Computed values

compound  symmetry  system  theory  remark  result  experimental value
TaRhPt  Imm2  -  r²SCAN+SOC  -  density of states within about 0.2 eV of the Fermi energy 0.629 states/eV per atom; mean Fermi speed 4.540 10⁵ m/s  -
Ti3Ge4Si2  #21  -  AM05  -  density of states within about 0.2 eV of the Fermi energy 0.436 states/eV per atom  -
Zr2Sn  I4/mmm  -  mBEEF  -  density of states within about 0.2 eV of the Fermi energy 0.590 states/eV per atom; mean Fermi speed 2.902 10⁵ m/s  -
Ta2V4CN2  #5  in the unit cell of Ta2Nb4CN2  r²SCAN+SOC  -  density of states within about 0.2 eV of the Fermi energy 0.556 states/eV per atom  -
Ni3Sn4  #12  P = 20 GPa  PBEsol  -  density of states within about 0.2 eV of the Fermi energy 0.339 states/eV per atom  -
ordered In0.2Ga0.8P0.8Sb0.2  #160  -  r2SCAN  -  density of states within about 0.2 eV of the Fermi energy 0.104 states/eV per atom  -
Cr2Mn3Al  #123  P = 20 GPa  r2SCAN  -  density of states within about 0.2 eV of the Fermi energy 0.485 states/eV per atom  -
HfTaNbC3  #156  (11-20) biaxial strain, ε = +2.4%  rev-vdW-DF2  -  density of states within about 0.2 eV of the Fermi energy 0.304 states/eV per atom  -
Pd5In  P4/mmm  -  r²SCAN+SOC  -  density of states within about 0.2 eV of the Fermi energy 0.888 states/eV per atom  -
MgZr2C  #194  -  HSE06  -  density of states within about 0.2 eV of the Fermi energy 0.546 states/eV per atom  -
Mn2InGa2  #65  -  LDA  not the ground state  density of states within about 0.2 eV of the Fermi energy 0.657 states/eV per atom; DOS spin polarization near E_F -32.14 %; highest spin moment of any atom 3.212 μB  -
Y2NiZn  #38  -  PBEsol  -  density of states within about 0.2 eV of the Fermi energy 0.883 states/eV per atom; mean Fermi speed 2.726 10⁵ m/s; G_Hill 17.40 GPa; Young's modulus (Voigt–Reuss–Hill average) 48.28 GPa; ν_H 0.387; longitudinal wave speed c_L in a polycrystal 3.975 km s⁻¹  -
CaIrGe2  #166  -  WC  -  density of states within about 0.2 eV of the Fermi energy 0.585 states/eV per atom; mean Fermi speed 4.117 10⁵ m/s  -
Mg2TaIn  #123  in the unit cell of Mg2HfIn  WC+SOC  -  density of states within about 0.2 eV of the Fermi energy 0.433 states/eV per atom; mean Fermi speed 4.363 10⁵ m/s  -
BaAg3Ge  I4mm  -  LDA  -  density of states within about 0.2 eV of the Fermi energy 0.397 states/eV per atom  -
CoCu2Sn2  #156  P = 16 GPa  PBEsol  -  density of states within about 0.2 eV of the Fermi energy 0.373 states/eV per atom  -
trigonal BaSi2  P-3m1  +1.5% biaxial strain in the (0001) plane, other dimensions held  PBEsol  -  density of states within about 0.2 eV of the Fermi energy 0.391 states/eV per atom; mean Fermi speed 5.803 10⁵ m/s; orientationally averaged unscreened plasma frequency 4.057 eV; ħω_p,ab 4.382 eV; intraband plasma frequency ω_p (E ∥ c) 3.312 eV; direction-averaged ρλ 20.46 10⁻¹⁶ Ω m²  -
rock-salt ZrN  Fm-3m  +1.5% biaxial strain in the (111) plane  r2SCAN  -  density of states within about 0.2 eV of the Fermi energy 0.326 states/eV per atom; mean Fermi speed 10.19 10⁵ m/s; orientationally averaged unscreened plasma frequency 8.712 eV; ħω_p,ab 8.700 eV; intraband plasma frequency ω_p (E ∥ c) 8.737 eV; direction-averaged ρλ 6.843 10⁻¹⁶ Ω m²  ZrN (Fm-3m): plasma energy = 7.35 eV (film, 295 K, Drude-Lorentz fit to published optical spectra), plasma energy = 8.07 eV (film, 295 K, Drude-Lorentz fit to published optical spectra), plasma energy = 8.08 eV (film, Drude-Lorentz fit to a published dielectric function)
Ti2ZnGe3  #38  (100) biaxial strain, ε = +1%  LDA  -  density of states within about 0.2 eV of the Fermi energy 0.520 states/eV per atom  -
CdCuOS  #129  (100)-plane biaxial strain: +1.5%, cell clamped out of plane  r2SCAN  -  density of states within about 0.2 eV of the Fermi energy 0.237 states/eV per atom; ΔE vs. the undeformed cell 3.000 meV/atom; average in-plane stress (σ_xx + σ_yy)/2 (tensile > 0) 2.010 GPa  -
YPd2Al3  P6/mmm  +3% biaxial strain in the (10-10) plane, other dimensions held  HSE06  -  density of states within about 0.2 eV of the Fermi energy 0.370 states/eV per atom; ΔE vs. the undeformed cell 26.96 meV/atom; average in-plane stress (σ_xx + σ_yy)/2 (tensile > 0) 7.633 GPa  -
Ta2MoN3  #155  uniaxial strain ∥ [0001]: +1%  HSE06  -  density of states within about 0.2 eV of the Fermi energy 0.326 states/eV per atom; ΔE vs. the undeformed cell 2.443 meV/atom; applied uniaxial stress (σ > 0 for tension) 7.200 GPa  -
aluminium antimonide (AlSb)  #194  (0001) biaxial strain, ε = -2%  WC  -  density of states within about 0.2 eV of the Fermi energy 0.396 states/eV per atom; mean Fermi speed 7.624 10⁵ m/s  -
Ta3Tl  #123  P = 3 GPa  HISS  -  density of states within about 0.2 eV of the Fermi energy 0.369 states/eV per atom; mean Fermi speed 4.633 10⁵ m/s  -
CaIrPd  Imma  -  HSE06  -  density of states within about 0.2 eV of the Fermi energy 0.364 states/eV per atom  -
TiCuAl  #71  in the unit cell of TiAuAl  PBEsol  -  density of states within about 0.2 eV of the Fermi energy 0.956 states/eV per atom; orientationally averaged unscreened plasma frequency 3.676 eV; direction-averaged ρλ 11.09 10⁻¹⁶ Ω m²  -
TaCoRh  C2/m  -1.5% biaxial strain in the (001) plane, other dimensions held  HSE06  -  density of states within about 0.2 eV of the Fermi energy 0.403 states/eV per atom; ΔE vs. the undeformed cell 12.77 meV/atom; average in-plane stress (σ_xx + σ_yy)/2 (tensile > 0) -10.37 GPa  -
Rh4Ni  #71  -  r2SCAN  -  density of states within about 0.2 eV of the Fermi energy 1.459 states/eV per atom  -
WSi2C3  #44  -  HSE06  -  density of states within about 0.2 eV of the Fermi energy 0.223 states/eV per atom  -
CsCl-type AuMg  -  (001) biaxial strain, ε = +0.75%  r²SCAN+SOC  -  density of states within about 0.2 eV of the Fermi energy 0.274 states/eV per atom; mean Fermi speed 13.49 10⁵ m/s; ΔE vs. the undeformed cell 0.521 meV/atom; average in-plane stress (σ_xx + σ_yy)/2 (tensile > 0) 0.340 GPa  -
SrCaLa2Cu  #123  -  PBEsol  -  density of states within about 0.2 eV of the Fermi energy 1.658 states/eV per atom; G_Hill 11.17 GPa; Young's modulus (Voigt–Reuss–Hill average) 29.67 GPa; elastic stiffness c11 47.50 GPa; elastic stiffness c12 29.54 GPa; elastic stiffness c13 14.42 GPa  -
RuTiCN  Amm2  -  r²SCAN+SOC  -  density of states within about 0.2 eV of the Fermi energy 0.618 states/eV per atom  -